First-principles data

Calculations on tetragonal Si1 Y3 Zn2 (P4/mmm) with HSE06 yield a bulk modulus of 67 GPa. Calculations on tetragonal In1 Lu1 O1 Se2 (P4/nmm) with PBEsol yield a shear modulus (Hill average) of 32.02 GPa, a Young's modulus (Hill average) of 84.81 GPa, a Poisson's ratio (Hill average) of 0.324, a longitudinal speed of sound in a polycrystal of 4.021 km/s and a transverse speed of sound in a polycrystal of 2.050 km/s. Calculations on rhombohedral Au1 N1 Sr2 (R$\bar{3}$m) with PBEsol yield a volume of 23.3 Å³ per atom. In experiments on Au1 N1 Sr2 (Cmcm), the volume is 23.61 Å³/atom (diffraction). With rVV10, we obtain for cinnabar-type HgSe (P3221) (+3% biaxial strain in the (11-20) plane) a lowest optical phonon at the zone centre (negative if imaginary) of 26.65 cm⁻¹. With r²SCAN+SOC, we obtain for monoclinic Ag1 Ga2 Rh3 (P2/m) an energy of formation of -0.41 eV per atom. Calculations on monoclinic Al3 Nb2 V1 (C2/m) with LDA yield a density of states within about 0.4 eV of the Fermi level of 0.631 states/eV per atom. Calculations on tetragonal Cu2 I4 Zn1 (I$\bar{4}$2m) with SCAN+rVV10 yield a volume of 30.3 Å³ per atom. With GW (G₀W₀@r²SCAN), we obtain for tetragonal Ge1 N4 Si1 Zn2 (I$\bar{4}$2m) (-3% uniaxial strain parallel to [001]) a calculated smallest direct gap of 3.461 eV. Calculations on KLiNb2O6 (R3m) with PBEsol yield a lowest optical phonon at the zone centre (negative if imaginary) of -51.82 cm⁻¹, a mean electronic relative permittivity of 5.185, a long-wavelength refractive index (mean over directions) of 2.277 and a birefringence (extraordinary less ordinary index) of -0.123. Calculations on orthorhombic Nb1 Si6 Ti1 V1 (Fmm2) with HSE06 yield a calculated band gap of 0.00 eV. Calculations on hexagonal K1 O1 (P$\bar{6}$2m) with HSE12 yield a calculated smallest direct gap of 4.624 eV. With HSE06, we obtain for trigonal Cd2 Mg2 S1 Te3 (P3m1) a calculated smallest direct gap of 1.939 eV and a hole mass (harmonic mean over directions) of 0.360 m_e.